HSE06 hybrid DFT run on TlI-type AgCl (Cmcm) finished: calculated energy band gap = 1.9 eV [measured: AgCl (Fm-3m): band gap 3.2 eV (298 K)]
HSE06 hybrid DFT run on trigonal magnesium gallium selenide (P3̄m1, trigonal) finished: calculated energy band gap = 1.3 eV [measured: MgGa2Se4 (defect chalcopyrite-like, tetragonal, I-4): band gap 2.96 eV (powder, 300 K, UV-Vis-NIR diffuse reflectance)]